tetragonal HfZrTi₂O₈ (space group P4̄m2) (-1.6% biaxial strain in the (110) plane) was studied in DFT-PBEsol, where its theoretical minimum direct band gap equals 2.352 eV.

In2GaAl2As5 (space group Imm2) was studied in DFT (LDA), where its average volume per atom equals 24.2 Å3/atom.

Within PET-OMat-S (machine-learned potential), As2P5I3 (space group Cm) (remark: doubtful: it includes the strain energy of another functional's geometry) is found to have a formation energy from the elements of 0.09 eV/atom.

tetragonal ScPO₄ (space group I4̄) (+2.4% biaxial strain in the (001) plane, other dimensions held) was studied in PET-OMAD-S (machine-learned potential), where its E_strain equals 13.72 meV per atom and its mean biaxial stress (tension positive) equals 4.066 GPa.

Within DFT-PBEsol, tetragonal SrAl₂ZrO₆ (space group I4̄2m) is found to have an average volume per atom of 10.2 Å3/atom.

orthorhombic NiSi (space group Pmmn) (+2.4% uniaxial strain along [010]) was studied in DFT-PBEsol (remark: without LO-TO splitting), where its top zone-centre optical mode equals 412 1/cm. In experiments on NiSi (Pnma), the highest zone-centre phonon is 398 cm⁻¹ (film, Raman scattering at room temperature).

orthorhombic IrPtGe₂ (space group Pmc2₁) (-1.2% biaxial strain in the (010) plane) was studied in MACE-MPA-0 (machine-learned potential), where its average volume per atom equals 16.1 Å3/atom.

Within rev-vdW-DF2, orthorhombic WB₄ (space group Immm) (-0.75% biaxial strain in the (001) plane) is found to have a density of states N(E) averaged over approximately EF ± 0.2 eV of 0.086 states/eV per atom.

rhombohedral Li₂NbBiO₆ (space group R3) (+2% uniaxial strain along [0001]) was studied in DFT (LDA), where its electron effective mass equals 0.60 m_0.

orthorhombic Ba₂ZrTiO₆ (space group Pmm2) was studied in r²SCAN+D3(BJ)-ATM, where its theoretical VBM–CBM gap equals 2.84 eV. In the lab, Ba2ZrTiO6 (alloy, Pm-3m) shows a band gap of 3.3 eV (diffuse reflectance).

Within MACE-MPA-0 (machine-learned potential), tetragonal ordered Cd₀.₂Hg₀.₈S (space group I4̄m2) is found to have a c44 of 23.85 GPa, a νH of 0.361, a speed of sound (longitudinal, polycrystalline) of 3.227 km s⁻¹, a transverse wave speed cT in a polycrystalline solid of 1.504 km s⁻¹ and a Debye temperature from elastic wave velocities of 168.2 K.

Within DFT-PBE, FePtPdNi (space group Pmmm) is found to have an average volume per atom of 13.6 Å3/atom.

SnC (space group P3m1) was studied in HSE06@PBE, where its theoretical VBM–CBM gap equals 1.61 eV.

Within MS2, a nanosheet of SnSSe (remark: doubtful) is found to have an IP of 6.61 eV.

hexagonal KAs₄O₆I (space group P6/mmm) (+1.5% biaxial strain in the (0001) plane, other dimensions held) was studied in SCAN, where its theoretical minimum direct band gap equals 2.920 eV.

Within MS2, cubic KZnF₃ (remark: doubtful) is found to have a hole eff. mass (directional harmonic avg.) of 1.209 m_0.